Sb₈Se₅STe₆ (Cm), +3% axial strain in the [100] direction by r2SCAN+D3(BJ) -> calculated bandgap energy 0.56 eV
Mo₃SSe₅ (Cm), (001) plane strained biaxially by +0.75% by HSE06+D3(BJ) -> calculated minimum direct band gap 1.908 eV
MgCdAgInS₄ (Cm), sheared by +5.4% between the [001] and [010] axes by WC -> E(ε) − E(0) 3.368 meV atom⁻¹, shearing stress 0.837 GPa
ZnS (Cmcm) by AFQMC -> crystal binding energy relative to isolated atoms 2.816 eV atom⁻¹; vs measured: ZnS (phase not stated): cohesive energy 3.18 eV per atom (printed per chemical bond, four bonds per atom pair)
Sr₃SnS (Pm-3m) by CAM-B3LYP -> calculated bandgap energy 2.64 eV
CoIrPt₄Al₈ (C2/m), (010) plane strained biaxially by -2.4% by PBEsol -> average volume per atom 14.4 Å3/atom
V5MoFe4 (P4/mmm) by PET-OMat-S (machine-learned potential) (remark: without LO-TO splitting) -> ω_max(Γ) 323 cm-1
LaMn2Sn2 (I4/mmm) by PBEsol -> magnetization M 0.00 μB/atom
La6IrO12 (R-3) by LDA -> magnetization M 0.16 μB/atom
NbP (I4₁md) by rev-vdW-DF2 -> calculated bandgap energy 0.00 eV; vs measured: band gap 0 eV (a metal, no gap)
Zr3PtPdNiSi3 (P-62m) by MACE-MPA-0 (machine-learned potential) -> isotropic shear modulus μ (Hill approximation) 55.59 GPa, isotropic Young's modulus in the Voigt–Reuss–Hill (VRH) scheme 149.6 GPa, stiffness matrix element C11 231.0 GPa, stiffness matrix element C12 120.3 GPa, stiffness matrix element C13 136.0 GPa, stiffness matrix element C33 207.7 GPa
TiPdPb (F-43m) by LDA -> calculated minimum direct band gap 1.167 eV
CO₂-III (Cmce), external pressure of 8 GPa by rev-vdW-DF2 -> hole eff. mass (directional harmonic avg.) 2.024 mₑ
Y₅ScIr₃Pd₃ (Imm2) by PBEsol -> minimum optical phonon frequency ω_min at the Γ point (imaginary modes negative) 56.46 cm-1
Cd₂PtSn (Cmc2₁), +1% axial strain in the [001] direction by PBEsol -> average volume per atom 20.3 Å3/atom
ZrNb₂Si₃Ge₃ (C2) by r2SCAN+SOC -> ΔEf -0.44 eV atom⁻¹
LaTa₂Ge₂ (I4/mmm), (100) plane strained biaxially by -0.75% by r2SCAN -> lattice constant c 12.13 Å, D_calc 10.43 g/cc, ⟨dNN⟩ 2.755 Å, minimum distance from La to its nearest neighbors 3.192 Å, d_max from La to its first coordination shell 3.192 Å, εzz (z normal to the (100) plane) 0.924 %
Ir₂Ni₄Al₂C (P4/mmm) by MACE-MPA-0 (machine-learned potential) -> minimum optical phonon frequency ω_min at the Γ point (imaginary modes negative) 17.41 cm-1
Li₄SnSiS₆ (P1), +4.5% axial strain in the [100] direction by LDA -> calculated minimum direct band gap 2.226 eV
Ti2SnS3Se3 (P3m1), -1% uniaxial strain along [1-100] by LDA -> mean density of states in a window of roughly ±0.2 eV centred on EF 0.191 states/eV per atom
InAl₃NSb₃ (Pmm2) by r2SCAN -> ΔEf -0.12 eV atom⁻¹
CdNbF₆ (Fm-3m) by r2SCAN -> ΔEf -2.88 eV atom⁻¹
C₄H₁₀S (P1) by optB88-vdW -> electron band mass 1.04 mₑ
CBrN (Imm2) by HSE06+D3 -> calculated bandgap energy 6.36 eV